Calculated properties

* Fe4CaSrAs4 (#65): PBEsol longitudinal acoustic velocity (polycrystalline average) 5.086 km s⁻¹, aggregate shear-wave velocity VS 3.018 km s⁻¹, Debye temperature from elastic wave velocities 391.1 K
* AlGa2N3 (#156), (0001)-plane biaxial strain: +3%: PBEsol longitudinal acoustic velocity (polycrystalline average) 7.742 km s⁻¹, aggregate shear-wave velocity VS 4.623 km s⁻¹, Debye temperature from elastic wave velocities 672.4 K
* rock-salt PbSe: PBEsol longitudinal acoustic velocity (polycrystalline average) 3.354 km s⁻¹, aggregate shear-wave velocity VS 1.897 km s⁻¹, Debye temperature from elastic wave velocities 205.9 K; vs expt.: longitudinal speed of sound = 3200 m/s (300 K, ultrasonic pulse-echo), transverse speed of sound = 1750 m/s (300 K, ultrasonic pulse-echo), Debye temperature = 153 K (rock salt, ceramic, calorimetric, low-temperature heat capacity)
* MgCd3Te4 (P-43m): PBEsol longitudinal acoustic velocity (polycrystalline average) 3.288 km s⁻¹, aggregate shear-wave velocity VS 1.573 km s⁻¹, Debye temperature from elastic wave velocities 162.6 K